Calculated properties

According to DFT-PBEsol, an O atom occupying a C lattice site in rhombohedral Ti2CN in No. 166 (O doping level: 25%) has a length of lattice vector a of 3.002 Å, a cell length c of 14.67 Å, a ⟨dNN⟩ (dopant site, 6-fold coordination) of 2.175 Å and a ΔV_atom/V_atom of -0.497 %. According to DFT (LDA), an orthorhombic HfPbO3(001) slab in No. 62 (slab thickness = 8.7 Å) has an ionization energy of 5.6 eV. According to DFT (LDA), a bcc Fe(001) slab (slab thickness = 18.4 Å) has a magnetization M of 2.3 μ_B/atom. At the DFT-PBE level, a rhombohedral TaScBa2S6(11-20) slab in No. 148 (slab thickness = 14.1 Å) shows an ionization energy of 5.9 eV. In experiments on C (P63/mmc), the work function is 4.8 eV (film, 7 layers, Kelvin probe force microscopy in ultra-high vacuum). At the DFT (LDA) level, a sheet of 3R graphite (C) (5-layer stack) (remark: doubtful) shows an E_vac − EF of 4.5 eV. At the B3LYP level, trigonal InSc2GdO6 in No. 164 shows a computed E_gap of 3.8 eV. According to PET-MAD-S 1.6 (machine-learned potential), a rhombohedral SnPbSTe(11-20) slab in No. 160 (slab thickness = 6.6 Å) has a surface formation energy of 0.4 J/m2. At the DFT-PBE level, monoclinic RuCoNa2O4 in No. 12 shows an E_form of -1.1 eV per atom. At the DFT-PBEsol level, orthorhombic Zn3Hg2S4Se in No. 44 shows a volume of 22 Å3/atom. At the DFT-r2SCAN level, Zn substituting for Cd in Li2CdGeSe4 in I-42m (1 in 5) shows an energy of substitution of 0.0 eV. At the BLYP level, a F atom occupying an O lattice site (next to 2 Hf) in orthorhombic Ti2HfBa3O9 in No. 35 (1-in-18 replacement) (remark: doubtful: it includes the strain energy of another functional's geometry) shows an energy of substitution of 0.4 eV. At the DFT (LDA) level, a sheet of trigonal Sb2S3 in No. 164 (2-layer stack) shows an ionization energy of 5.7 eV. According to MACE-MPA-0 (machine-learned potential), tetragonal Co2Fe3Mn3 in No. 115 has a Voigt–Reuss–Hill shear modulus of 78.02 GPa, an aggregate Young's modulus Y (VRH) of 196.5 GPa, an elastic constant C11 of 281.9 GPa, an elastic constant C12 of 3.80 GPa, an elastic constant C13 of 119.4 GPa and an elastic constant C33 of 176.2 GPa. In the lab, Si3N4 (amorphous) shows a band gap of 5.0 eV (approximate value). At the PBEsol+D3(BJ) level, beta-Si3N4 shows a computed E_gap of 4.1 eV. According to DFT-r2SCAN, a Si atom occupying a Ga lattice site in a sheet of GaSe (biaxially strained in plane by +2%, doped at 1 in 18) has a computed largest eigenvalue gap in the neighborhood of the Fermi level of 1.988 eV and a computed HOMO-LUMO gap of 0.000 eV. At the r2SCAN+rVV10 level, a rhombohedral AlGaNAs(11-20) slab in No. 160 (slab thickness = 3.5 Å) (remark: doubtful: it includes the strain energy of another functional's geometry) shows a surface formation energy of 0.4 J/m2. According to PBE+D3(BJ), a Sb atom occupying a Se lattice site (site 2 of 4) in trigonal NbSeTe in No. 156 (Sb doping level: 25%) has a DOS near EF (about ±0.4 eV) of 0.772 states/eV per atom. According to DFT-PBEsol, SnSiGe2 in Cm has a polycrystalline transverse sound velocity of 2.525 km/s and a Debye characteristic temperature from elastic data of 282.4 K. At the DFT-PBE level, a neutral Ta vacancy in orthorhombic TaTiC2 in No. 25 (supercell size: 32 atoms, reference: pure elements) shows an E_f of 3.8 eV. At the DFT-PBE level, an orthorhombic Ni3GeSi2(001) slab in No. 59 (slab thickness = 9.5 Å) shows a surface formation energy of 1.3 J/m2. According to SevenNet-l3i5 (machine-learned potential), GeSn2N4 in I-42d has an elastic constant C44 of 70.07 GPa, a maximum phonon frequency at Γ (simulation cell) of 685.5 cm⁻¹, a Hill-averaged Poisson ratio of 0.299, a HV (empirical estimate) of 9.630 GPa, a polycrystalline longitudinal elastic wave velocity vl of 5.776 km/s and a polycrystalline transverse sound velocity of 3.092 km/s. According to SevenNet-l3i5 (machine-learned potential), Mg2GeO2Se2 in Cm has a volume of 21 Å3/atom. At the HSE06@PBE level, a tetragonal Zn2GeO4(110) slab in No. 122 (slab thickness = 5.0 Å) shows an ionization energy of 9.3 eV. At the SevenNet-l3i5+D3(BJ) (machine-learned potential) level, rhombohedral Nb3TaLi4O12 in No. 146 shows a polycrystalline transverse sound velocity of 3.106 km/s and a Debye characteristic temperature from elastic data of 468.5 K.